First-principles data

| Compound | Symmetry | System | Method | Remark | Result | experiment |
|---|---|---|---|---|---|---|
| Cu$_4$HfTe$_4$ | I-42m | - | DD-r2SCANH with spin-orbit coupling | - | calculated band gap 1.9 eV | - |
| silver ditungstate (Ag$_2$W$_2$O$_7$) | Fd-3m | - | r²SCAN | - | volume per atom 12 Å^3/atom | Ag2W2O7 (P-1): volume = 13.88 Å³/atom (diffraction) |
| Sc$_6$Mg$_6$ReAu$_{11}$Sn$_{12}$ | Pm | - | r²SCAN | - | volume per atom 22 Å^3/atom | - |
| InGa$_4$Sb$_5$ (120) | I-4 | - | r²SCAN | - | γ$_{surf}$ 0.5 J/m^2 | - |
| La$_{17}$GdO$_{24}$Cl$_6$ | P2/m | - | r²SCAN | the magnetic order is undecided | total magnetic moment per atom 0.1 μB/atom | - |
| Bi$_2$Se$_2$S | R-3m | - | r²SCAN | - | volumetric mass density 6.91 g cm⁻³; decomposition energy ΔE$_d$ (compound minus competing phases) -3 meV atom⁻¹; atomisation energy per atom 2.95 eV/atom | - |
| Ni5Ga2Al | Cmmm | - | r²SCAN | - | volume per atom 11 Å^3/atom | - |
| tsumgallite (gallium oxyhydroxide) | - | - | r²SCAN | - | total magnetic moment per atom 0.0 μB/atom | - |
| CsCa$_2$Cl$_5$ | P-1 | - | HSE06 | - | calculated direct band gap 6.79 eV | - |
| Tb$_7$MnBr$_{12}$ | R-3 | - | HSE06 | 4f levels left out | calculated band gap 0.8 eV | - |
| LiCuMgSnS$_4$ | I-4 | - | HSE06 | - | ΔE$_f$ -0.9 eV/atom | - |
| BeSiAs$_2$ | Pmc2$_1$ | - | HSE06 with spin-orbit coupling | - | calculated band gap 1.1 eV | - |
| Hf5C3N2 | R-3m | - | r²SCAN | - | volumetric mass density 13.08 g cm⁻³; decomposition energy ΔE$_d$ (compound minus competing phases) 9 meV atom⁻¹; atomisation energy per atom 7.95 eV/atom; total density of states (TDOS) at E$_F$ 0.18 per eV per atom | - |
| Tl$_2$Ta$_4$O$_{11}$ | C2/c | - | HSE06 | - | calculated direct band gap 3.38 eV; calculated band-gap energy (incl. SOC) 3.11 eV; volumetric mass density 10.07 g cm⁻³; decomposition energy ΔE$_d$ (compound minus competing phases) 25 meV atom⁻¹ | - |
| CdZn$_3$Se$_4$ | P-43m | - | r2SCAN+rVV10 | - | G 24 GPa; elastic modulus 65 GPa | - |
| YThSi$_2$ (001) | Pmma | - | r²SCAN | - | E$_{ad}$ (intact N$_2$, r2SCAN) -1.21 eV | - |
| LiNbO3-type MgTiO3 | R3c | (11-23) surface | r²SCAN | - | γ$_{surf}$ 1.7 J/m^2 | - |
| EuTl$_3$ | P6$_3$/mmc | - | r²SCAN | - | volume per atom 29 Å^3/atom | EuTl3 (Pm-3m): volume = 26.26 Å³/atom (diffraction) |
| Zn$_3$GeTe$_5$ | P1 | - | r2SCAN+rVV10 | - | ΔE$_f$ -0.3 eV/atom | - |
| NbSb2O5Cl | P-1 | - | r2SCAN+D4 | - | volumetric mass density 5.29 g cm⁻³; decomposition energy ΔE$_d$ (compound minus competing phases) 41 meV atom⁻¹ | - |
| hcp iron (21-30) | - | - | r²SCAN | perhaps lowered by a distortion | γ$_{surf}$ 1.8 J/m^2 | Fe (Im-3m): mean surface energy = 1.95 J/m² (in ultra high vacuum or helium) |
| Ba$_{13}$Bi$_{11}$O$_{36}$ | P-1 | - | r²SCAN | - | volume per atom 17 Å^3/atom | - |
| Zr$_4$N$_5$ (310) | I4/m | - | r²SCAN | - | work function Φ 2.7 eV | - |
| rorisite (CaClF) | P4/nmm | - | r²SCAN | - | ΔE$_f$ -3.5 eV/atom | - |
| Li$_4$Ba$_3$SrP$_4$ (10-12) | P-3m1 | slab: large | the study of adsorption in HSE06 (starting from r2SCAN's structures) | on one of two sides that nearly tie | energy of adsorption of CO from the Heyd–Scuseria–Ernzerhof (HSE06) functional -0.80 eV | - |
| iron diantimonide (FeSb$_2$) | I4/mcm | - | r²SCAN | - | total magnetic moment per atom 0.9 μB/atom | - |
| Mg$_3$CdO$_4$ (100) | Cmmm | - | r²SCAN | - | γ$_{surf}$ 0.9 J/m^2 | - |
| MgSnI4 | P-3m1 | neutral Sn vacancy | r²SCAN | - | vacancy-induced change in total magnetic moment 0.00 μ_B | - |
| Li2NiGe | F-43m | (110) surface, no spin | r²SCAN | - | γ$_{surf}$ 1.0 J/m^2 | - |
| HfZr2WC4 | P63mc | - | r²SCAN | - | G 196 GPa; elastic modulus 473 GPa | - |
| altaite (lead telluride) | - | - | r²SCAN | - | ΔE$_f$ -0.5 eV/atom | formation enthalpy = -70.6 kJ/mol, or -0.366 eV per atom (at 298 K) |
| CrOs2Ir4 | P63/mmc | - | r²SCAN | - | maximum on-site magnetic moment 2.43 μ_B; spontaneous magnetization 0.00 T; Fermi-level spin polarization magnitude 0.00 %; magnetic energy difference ΔE = E$_{other}$ − E$_{FM}$ (lowest-energy other order) -203 meV per magnetic atom | - |